Computed values

Formula  Space group  Case  Theory  Remark  Result  lab value
Hf3CN2  P4/mmm, tetragonal  Vac_N^{×} (site 1 of 3), 48-atom cell, from the pure elements  r2SCAN  doubtful  defect formation energy 3.82 eV  -
(10-10) rhenium trioxide surface  P6/mmm, hexagonal  15.4 Å film  HSE06  -  density of states within about 0.2 eV of the Fermi level 0.176 states/eV per atom  -
Hf2ZrN2  R3m, rhombohedral  C_N (site 1 of 2), 1 in 14  vdW-DF2  -  density of states within about 0.4 eV of the Fermi level 0.613 states/eV per atom  -
cobaltite (cobalt sulfarsenide)  -  (010) slab, 11.0 Å film  PBEsol  -  ionization potential 4.80 eV  -
NbNi2  -  slab cut parallel to the (001) plane, about 11 Å thick (on the ordered crystal's own axes)  PBEsol  -  density of states within about 0.2 eV of the Fermi level 0.677 states/eV per atom  -
LiMgPdSn-type CrFeCoGa  -  -  r2SCAN  doubtful  lattice constant a 5.773 Å  a = 5.79 Å (polycrystal, 295 K, X-ray diffraction)
Y3Cu2  Cmmm, orthorhombic  -  r2SCAN  -  volume 24.2 Å³ per atom  -
MnFeNi2  Pmmm  (110) surface, 4.0 Å film  PET-OMat-S (machine-learned potential)  not the ground state; doubtful: the cells may differ in a second way, such as a distortion that only some of them made, so their differences needn't come from the stated change  surface energy 1.83 J/m²  -